When CuFe₇C₂ [P4/mmm] (-0.5% biaxial strain in the (001) plane) is calculated with GGA-PBE, the calculated band-gap energy is 0.00 eV.

We ran HSE06@PBE on HfZr₂SnO₈ [Amm2] and found that its calculated band-gap energy is 4.57 eV.

When moschelite (HgI) [I4/mmm] (-0.75% uniaxial strain along [100]) is calculated with BLYP+D3(BJ), the calculated band-gap energy is 0.26 eV. In experiments on HgI (I4/mmm), the band gap is 2.37 eV (at 300 K, by optical absorption, on a single crystal).

We ran r2SCANh on Mg₅ZnS₆ [Cmmm] and found that its calculated band-gap energy is 2.51 eV.

We ran rev-vdW-DF2 on Re2SSe3 [P3m1] and found that its calculated band-gap energy is 0.00 eV.

We ran GGA-PBEsol on CrNb₃S₆ [P6₃22] (spins alternating (0001) planes) and found that its calculated band-gap energy is 0.00 eV.

We ran r²SCAN on Ca₂ZrTiO₆ [P4/mmm] (on the lattice of Sr2ZrTiO6) and found that its calculated band-gap energy is 1.96 eV.

When YAl₃O₆ [R3] is calculated with LDA, the calculated band-gap energy is 5.15 eV.

When La2Si2O7 [P21/m] (+1% biaxial strain in the (001) plane) is calculated with HSE, the calculated band-gap energy is 6.67 eV.

When Cs2Sn2BrCl5 [I4/mmm] is calculated with HSE06@PBE, the calculated band-gap energy is 1.12 eV.

We ran HSE on Sc₂Ge₂Te₅ [P3̄m1] (-2.4% biaxial strain in the (0001) plane) and found that its calculated band-gap energy is 0.70 eV.

We ran HSE06@PBE on ordered WS₀.₂₅Se₁.₇₅ [P3m1] (-2% uniaxial strain along [11-20]) and found that its calculated band-gap energy is 1.16 eV.

We ran r²SCAN on a two-dimensional structure of zirconium(IV) sulfide (ZrS₂) (+2% biaxial strain in its plane) and found that its calculated band-gap energy is 1.79 eV.

When 10H-silicon carbide [P3m1] is calculated with LDA, the calculated band-gap energy is 1.96 eV. Measurements on SiC (α (hexagonal), P63mc) find a band gap of 2.9 eV.

We ran GGA-PBEsol on L12 LuPt₃ (on the lattice of NdPt3) and found that its calculated band-gap energy is 0.00 eV.

We ran LDA on a two-dimensional structure of HfZrSn₂Se₈ (-1.5% biaxial strain in its plane) and found that its calculated band-gap energy is 0.00 eV.